Within PET-OMAD-S (machine-learned potential), half-Heusler TaPtGa (remark: without LO-TO splitting) is found to have a highest phonon wavenumber at q = 0 (without LO–TO splitting) of 201 cm-1. trigonal SnGe2O6 in No. 162 was studied in SevenNet-l3i5 (machine-learned potential) (remark: without LO-TO splitting), where its highest phonon wavenumber at q = 0 (without LO–TO splitting) equals 697 cm-1. Within HSE06, rhombohedral Mg2Hg2S3Se in No. 160 (ε_biax = -3% in the (11-20) plane, all other strains zero) (remark: without LO-TO splitting) is found to have a highest phonon wavenumber at q = 0 (without LO–TO splitting) of 388 cm-1. Within PBEsol, trigonal NiAuPb2 in No. 164 (remark: without LO-TO splitting) is found to have a highest phonon wavenumber at q = 0 (without LO–TO splitting) of 200 cm-1. monoclinic Sb2Ge2O7 in No. 12 (12 GPa) was studied in r2SCAN (remark: without LO-TO splitting), where its highest phonon wavenumber at q = 0 (without LO–TO splitting) equals 932 cm-1. In the lab, unstrained Te (hexagonal (trigonal) tellurium, P3121) shows a highest zone-centre phonon of 141.1 cm⁻¹ (Raman). Within r2SCAN, trigonal Te in No. 152 (under uniaxial strain of -0.5% in the [0001] direction) (remark: without LO-TO splitting) is found to have a highest phonon wavenumber at q = 0 (without LO–TO splitting) of 145 cm-1. rhombohedral In4GaAs2P3 in No. 160 was studied in PET-OMat-S (machine-learned potential) (remark: without LO-TO splitting), where its highest phonon wavenumber at q = 0 (without LO–TO splitting) equals 335 cm-1. Within PBEsol, Pb2CdS3 in Immm (+3% biaxial strain in the (001) plane) (remark: without LO-TO splitting) is found to have a highest phonon wavenumber at q = 0 (without LO–TO splitting) of 230 cm-1. Within HSE06, tetragonal MgScSi2 in No. 123 (lattice parameters set to MgScGe2 values) (remark: without LO-TO splitting) is found to have a highest phonon wavenumber at q = 0 (without LO–TO splitting) of 277 cm-1. inverse perovskite Sc3AlN was studied in PBEsol (remark: without LO-TO splitting), where its highest phonon wavenumber at q = 0 (without LO–TO splitting) equals 516 cm-1. monoclinic Sc2AlInO6 in No. 14 was studied in r2SCAN (remark: without LO-TO splitting), where its highest phonon wavenumber at q = 0 (without LO–TO splitting) equals 703 cm-1. Within HSE06, monoclinic TiRhCu in No. 15 ((010) biaxial strain, ε = +3%) (remark: without LO-TO splitting) is found to have a highest phonon wavenumber at q = 0 (without LO–TO splitting) of 265 cm-1. antiperovskite Ca3AuN (under uniaxial strain of -1.2% in the [001] direction) was studied in PBEsol (remark: without LO-TO splitting), where its highest phonon wavenumber at q = 0 (without LO–TO splitting) equals 360 cm-1. In the lab, unstrained ZnO (P63mc) shows a highest zone-centre phonon of 551.7 cm⁻¹ (single crystal, 10 K, inelastic neutron scattering). Within PBEsol, B4 ZnO ((10-10) biaxial strain, ε = -1.2%) (remark: without LO-TO splitting) is found to have a highest phonon wavenumber at q = 0 (without LO–TO splitting) of 535 cm-1. Within r2SCAN, orthorhombic Fe2Pt in No. 65 (lattice parameters set to Fe2Co values) (remark: doubtful; without LO-TO splitting) is found to have a highest phonon wavenumber at q = 0 (without LO–TO splitting) of 372 cm-1. Within SevenNet-0+D3(BJ) (machine-learned potential), Ba2ZnF6 in P-3m1 (remark: without LO-TO splitting) is found to have a highest phonon wavenumber at q = 0 (without LO–TO splitting) of 430 cm-1. trigonal Sn2HfS3Se3 in No. 156 was studied in r²SCAN+D3(BJ) (remark: without LO-TO splitting), where its highest phonon wavenumber at q = 0 (without LO–TO splitting) equals 334 cm-1. tetragonal Hf4PtPd in No. 123 was studied in HSE06 (remark: without LO-TO splitting), where its highest phonon wavenumber at q = 0 (without LO–TO splitting) equals 176 cm-1. ferroelectric LiTaO3 in No. 161 ((10-10) biaxial strain, ε = +1.6%) was studied in r2SCAN (remark: without LO-TO splitting), where its highest phonon wavenumber at q = 0 (without LO–TO splitting) equals 906 cm-1. Within r2SCAN, cubic TiNiCuAl in No. 216 (12 GPa) (remark: without LO-TO splitting) is found to have a highest phonon wavenumber at q = 0 (without LO–TO splitting) of 352 cm-1. Within PBEsol, monoclinic In3GaAlN5 in No. 8 (remark: without LO-TO splitting) is found to have a highest phonon wavenumber at q = 0 (without LO–TO splitting) of 684 cm-1. cubic LaNiSb in No. 216 was studied in PBEsol (remark: without LO-TO splitting), where its highest phonon wavenumber at q = 0 (without LO–TO splitting) equals 166 cm-1. tetragonal LaPdGe in No. 109 was studied in PBEsol (remark: without LO-TO splitting), where its highest phonon wavenumber at q = 0 (without LO–TO splitting) equals 237 cm-1. orthorhombic SrCaHf2O6 in No. 44 was studied in HSE06 (remark: without LO-TO splitting), where its highest phonon wavenumber at q = 0 (without LO–TO splitting) equals 820 cm-1.